At the DFT (PBEsol) level, tetragonal NiAu₂Zn₃ in P4/mmm, #123 shows an atomic volume of 14.0 Å³ per atom.
At the HSE06 hybrid DFT level, rhombohedral Ba₂ScBiO₆ in R-3, #148 ((0001) in-plane biaxial strain of -2%) shows an atomic volume of 14.2 Å³ per atom.
At the r2SCAN+D4 level, tetragonal SrCu₂O₂ in I4₁/amd, #141 (+0.8% uniaxial deformation along [110]) shows an atomic volume of 14.5 Å³ per atom.
According to r2SCAN meta-GGA, tetragonal Au₃Zn in P4/mmm, #123 has an atomic volume of 16.6 Å³ per atom. As measured, Au3Zn (Cmce) has a volume of 16.26 Å³/atom (diffraction).
According to r2SCAN meta-GGA, orthorhombic Pb₆S₂TeSe₃ in Amm2, #38 has an atomic volume of 29.7 Å³ per atom.
According to HSE06 hybrid DFT, Au2CuIn in I4/mmm has an atomic volume of 17.2 Å³ per atom.
According to HSE06 hybrid DFT, Cu2HgSiSe4 in I-42m has an atomic volume of 22.8 Å³ per atom.
According to PET-OMat-S (machine-learned potential), SrCuGe3 in I4mm has an atomic volume of 20.6 Å³ per atom.
According to rMS-RPBEl, cubic Ru₇Al in Fm-3m, #225 has an atomic volume of 13.6 Å³ per atom.
According to PET-MAD-S 1.6 (machine-learned potential), ZnCdSn2P2As2 in C2 (+2% uniaxial strain along [001]) has an atomic volume of 25.5 Å³ per atom.
At the r2SCAN+rVV10+SOC level, Cu5Ag3 in Amm2 shows an atomic volume of 13.5 Å³ per atom.
At the vdW-DF3-opt2 level, tetragonal In₂GaAsSb₂ in P-4m2, #115 (pressurized to 8 GPa) shows an atomic volume of 27.4 Å³ per atom.
According to vdW-DF-cx, orthorhombic Co₂RhNi₃Mg₆ in Immm, #71 ((001) in-plane biaxial strain of +2%) has an atomic volume of 14.2 Å³ per atom.
According to r2SCAN meta-GGA, Sr2CaIn3Bi6 in C2/m has an atomic volume of 30.8 Å³ per atom.
According to r2SCAN meta-GGA, tetragonal YZrSn in P4/nmm, #129 has an atomic volume of 26.3 Å³ per atom.
At the r2SCAN meta-GGA level, tetragonal LaSiAl₃ in I4mm, #107 shows an atomic volume of 20.2 Å³ per atom.
At the DFT (PBEsol) level, orthorhombic Rh₂Sn₃Pb in Fmm2, #42 (pressurized to 6 GPa) shows an atomic volume of 19.0 Å³ per atom.
According to r2SCAN+D3(BJ)-ATM, orthorhombic Ge₂N₂O in Cmc2₁, #36 has an atomic volume of 13.7 Å³ per atom. Experiment gives Ge2N2O (Cmc21) a volume of 13.68 Å³/atom (diffraction).
According to DFT (PBEsol), Sc3Ru2Tl in P4/mmm has an atomic volume of 18.0 Å³ per atom.
At the DFT (PBEsol) level, hexagonal HfTe in P-6m2, #187 (remark: doubtful: two programs disagree under PBEsol) shows an atomic volume of 22.6 Å³ per atom.
According to Hartree-Fock+SOC, tetragonal KRb₃Sr₄As₄ in I4mm, #107 has an atomic volume of 43.8 Å³ per atom.
According to DFT (PBEsol), wurtzite MgTe in P63mc (-2% uniaxial strain along [11-20]) has an atomic volume of 33.2 Å³ per atom. Measurements on unstrained MgTe (P63mc) find a volume of 33.00 Å³/atom (diffraction).
According to r2SCAN meta-GGA, cubic YPd₂Ga in Fm-3m, #225 has an atomic volume of 17.8 Å³ per atom.
At the MACE-MPA-0 (machine-learned potential) level, orthorhombic HZO in Pmn2₁, #31 shows an atomic volume of 10.4 Å³ per atom.